DFT results

When LiRhSe2 (space group R3m) is calculated with PET-MAD-S 1.6+D3(BJ) (machine-learned potential) (remark: without LO-TO splitting), the top optical phonon is 440 cm-1.

When monoclinic Mg4Pt3AuGa2 (space group C2, No. 5) ((001) plane strained biaxially by +2%) is calculated with optB86b-vdW, the density of states within about 0.2 eV of the Fermi level is 0.310 states/eV per atom.

We ran hybrid DFT (HSE06) on orthorhombic Al3PAs2 (space group Cmc21, No. 36) and found that its calculated band gap is 2.51 eV.

We ran N12 on tetragonal EuPdGe3 (space group I4mm, No. 107) and found that its energy of formation is -0.63 eV/atom.

We ran SOGGA on trigonal BiSc3In2N6 (space group P3m1, No. 156) and found that its hole mass (harmonic mean over directions) is 0.558 m_e.

We ran r2SCAN+D3(BJ)-ATM on monoclinic Nb2O5 (space group P21/m, No. 11) and found that its energy of formation is -2.83 eV/atom. Measurements on Nb2O5 (phase not stated) find a formation enthalpy of -454 kcal/mol (298 K).

When tetragonal CdSe (space group I4/m, No. 87) is calculated with DFT (r2SCAN), the calculated band gap is 1.24 eV. As measured, CdSe (phase not stated) has a band gap of 1.74 eV (bulk material).

When tetragonal AlRh2NiC (space group P4/mmm, No. 123) is calculated with MACE-MPA-0 (machine-learned potential), the shear modulus (Hill average) is 74.97 GPa, the Young's modulus (Hill average) is 201.1 GPa, the elastic constant C11 is 351.6 GPa, the elastic constant C12 is 145.5 GPa, the elastic constant C13 is 133.9 GPa and the elastic constant C33 is 372.0 GPa.

When monoclinic Cu2CaSiS3Se (space group Cm, No. 8) is calculated with r2SCAN50, the calculated smallest direct gap is 5.631 eV.

We ran DFT (LDA) on orthorhombic ScSn2NbO6 (space group Amm2, No. 38) and found that its hole mass (harmonic mean over directions) is 0.526 m_e.

When monoclinic BaFeSO (space group P21/m, No. 11) is calculated with r2SCAN+rVV10 (remark: doubtful), the mean electron mass is 8.20 m_e.

We ran AM05 on cubic Ni4SnSiO8 (space group F-43m, No. 216) (remark: doubtful: it includes the strain energy of another functional's geometry) and found that its energy of formation is -1.24 eV/atom.

When Ta (space group Im-3m) (+2% uniaxial strain along [001]) is calculated with DFT (r2SCAN), the volume is 18.1 Å³/atom. As measured, unstrained Ta (Im-3m) has a volume of 18.01 Å³/atom (diffraction).

We ran MACE-MPA-0 (machine-learned potential) on Pt2Cu2InSn (space group I4mm) and found that its elastic constant C44 is 46.79 GPa, its Poisson's ratio (Hill average) is 0.353, its longitudinal speed of sound in a polycrystal is 3.763 km/s, its transverse speed of sound in a polycrystal is 1.795 km/s and its elastic Debye temperature is 232.7 K.

We ran hybrid DFT (HSE06) on tetragonal Pd2AuAl (space group P4/mmm, No. 123) and found that its energy of formation is -0.76 eV/atom.

When tetragonal In (space group I4/mmm, No. 139) (-0.8% [110] uniaxial strain) is calculated with DFT (r2SCAN), the mean transverse strain is 0.247 %.

We ran DFT (PBEsol) on MgCdPbZnSe4 (space group I-4) and found that its static permittivity is 11.1.

We ran hybrid DFT (HSE06) on Sr2CdSb2 (space group Cmc21) (+1% uniaxial strain along [001], other dimensions held) (remark: without LO-TO splitting) and found that its top optical phonon is 149 cm-1.

When cubic GaSe (space group Fm-3m, No. 225) is calculated with PET-OMat-S (machine-learned potential) (remark: doubtful: it includes the strain energy of another functional's geometry), the energy relative to the R-3m structure is 214.7 meV/atom.

When trigonal Rh2In3 (space group P-3m1, No. 164) (at p = 8 GPa) is calculated with hybrid DFT (HSE06), the calculated band gap is 0.00 eV.

We ran HSE12s on InGa5BAs7 (space group R3m) and found that its volume is 22.3 Å³/atom.

When rhombohedral MgCN2 (space group R-3m, No. 166) (-1.6% [11-20] uniaxial strain) is calculated with PET-MAD-S 1.6 (machine-learned potential), the energy relative to the unstrained cell is 1.146 meV/atom and the uniaxial stress, positive in tension is -2.127 GPa.

When tetragonal Lu2S (space group P4/nmm, No. 129) is calculated with hybrid DFT (HSE06) (remark: doubtful: it includes the strain energy of another functional's geometry), the energy of formation is -1.36 eV/atom.

When K2PtS2 (space group Immm) is calculated with DFT (r2SCAN), the volume is 24.2 Å³/atom. In the lab, K2PtS2 (Immm) shows a volume of 23.82 Å³/atom (diffraction).